Calculations on Li2PdO3 (C2/m) with r2SCAN yield an enthalpy of formation of -1.45 eV/atom.
Calculations on a (01-16) slab of calcium lanthanum titanium oxide (CaLa4Ti4O15) (No. 165) with r2SCAN (remark: perhaps lowered by a distortion) yield a surface energy γ of 1.08 J/m².
With HSE06 with spin-orbit coupling, we obtain for alpha-HC(NH2)2SnI3 (No. 38) a Rashba parameter at the conduction band minimum (HSE06) of 1.41 eV Å, a Rashba parameter at the valence band maximum (HSE06) of 0.44 eV Å, an overall uniaxial spin fraction at the conduction band minimum in HSE06 of 72 %, an E_g^dir − E_g (HSE06+SOC) of 0.00 eV, a HSE06 overall share of valence-band-edge spins along a single axis of 62 % and a valence-band-edge valley splitting calculated with HSE06 of 0.000 meV.
Calculations on calcium hafnium nitride (CaHf2N3) (No. 164) with r2SCAN+rVV10 yield an enthalpy of formation of -1.94 eV/atom.
Calculations on cesium strontium lead fluoride (Cs2SrPbF6) (No. 148) with HSE06 yield a calculated E_g (direct) of 6.49 eV.
With r2SCAN, we obtain for scandium titanium nitride (ScTiN2) (No. 123) an enthalpy of formation of -2.03 eV/atom.
Calculations on La2PtI2 (P-3m1) with r2SCAN+rVV10 yield a total magnetic moment per atom of 0.00 μB/atom.
Calculations on Li5AsS4Cl2 (Amm2) with DD-r2SCANH with spin-orbit coupling yield a calculated band gap of 4.11 eV.
Calculations on scandium platinum antimonide (Sc5Pt2Sb) (No. 140) with r2SCAN yield a calculated band gap of 0.00 eV.
With r2SCAN, we obtain for GeHf2Te2 (No. 166) an e-ph-limited resistivity at room temperature, minimised over current direction of 17.71 uOhm cm, a ρ_max/ρ_min over crystal directions of 3.61, a phonon-limited resistivity at 77 K from the Ziman formula (r2SCAN) of 3.98 uOhm cm, a temperature coefficient of resistivity (TCR) due to electron-phonon scattering at room temperature, calculated with r2SCAN of 0.36 % per K, a Drude momentum relaxation time at room temperature calculated with r²SCAN of 16.3 fs and an unscreened plasma frequency ω_p from the r²SCAN functional of 3.59 eV.
With r2SCAN, we obtain for Ba2O6TeZn (No. 225) a mass per unit volume of 6.92 g/cc, a decomposition energy (negative if stable) of -42 meV/atom and a cohesive energy (E_coh) of 4.69 eV/atom.
With PBEsol, at 300 K with vibrations, we obtain for intermetallic Ni2Ga3 (No. 164) a vibrationally corrected PBEsol equilibrium volume at room temperature of 13.68 Å³/atom. In experiments on it, the volume is 13.89 Å³/atom (diffraction).
Calculations on lithium palladium silicide (Li3PdSi) (No. 160) with r2SCAN yield a total magnetic moment per atom of 0.00 μB/atom.
With r2SCAN+rVV10, we obtain for SiTeTh (No. 129) an enthalpy of formation of -0.99 eV/atom.
With r2SCAN+rVV10, we obtain for Cl2CsSY (No. 123) a total magnetic moment per atom of 0.00 μB/atom.
With a learned potential, harmonic, on a structure that the potential relaxed and DFT didn't, we obtain for potassium copper cadmium sulfide (KCuCdS2) (No. 119) (element: Cu) a wavenumber of the lowest-lying q = 0 optical phonon computed with an ML potential (negative for an unstable mode) of 54 cm-1, a highest Γ-point phonon frequency without LO-TO splitting (machine-learning potential) of 281 cm-1, a phonon ω_min over cell-doubling q (ML potential, < 0 if imaginary) of 23 cm-1, a wavenumber of the largest imaginary mode from a machine-learned force field (written as negative, 0 if absent) of 0 cm-1, a phonon ω_max (MLIP) of 306 cm-1 and an average phonon frequency from a machine-learning interatomic potential of 141 cm-1.
Calculations on platinum tin selenide (PtSnSe) (No. 198) with r2SCAN with spin-orbit coupling yield a r²SCAN spin-splitting energy ΔE at the VBM of 128 meV, a r²SCAN spin-splitting energy ΔE at the CBM of 28 meV and a valence-band-edge valley splitting calculated with r²SCAN of 128 meV.
Calculations on lithium protactinium nitride (LiPaN2) (No. 166) with r2SCAN (remark: without LO-TO splitting) yield a top zone-centre optical mode of 638 cm-1.
Calculations on Pd2GaSb (P-6m2) (wavelength: 633, thickness: 10) with r2SCAN, for the best-conducting or the mean polarisation yield a ħω_p of the lowest plasmon (most conductive polarisation or polarisation average) of 15.87 eV.
With PBEsol, we obtain for RaIr2Si2 (I4/mmm) a total magnetic moment per atom of 0.00 μB/atom.
Calculations on 1T'''-MoS2 (No. 157) with HSE06 yield a calculated band gap of 1.29 eV.
Calculations on thallium vanadium oxide (Tl3VO4) (No. 44) with r2SCAN yield an electronic part of the relative permittivity at the r²SCAN level of 5.49.
Calculations on titanium tantalum hydride (TiTaH3) (No. 25) with PBEsol yield an enthalpy of formation of -0.38 eV/atom.
Calculations on MgCu4Sn (F-43m) with r2SCAN yield a photon-energy span of the hyperbolic band of 0.00 eV, a chroma √(a*² + b*²) of 5, a L* colour parameter of 89, a redness (a*) of -1, a CIELAB b* of 5 and a lowest principal plasma energy of 4.27 eV.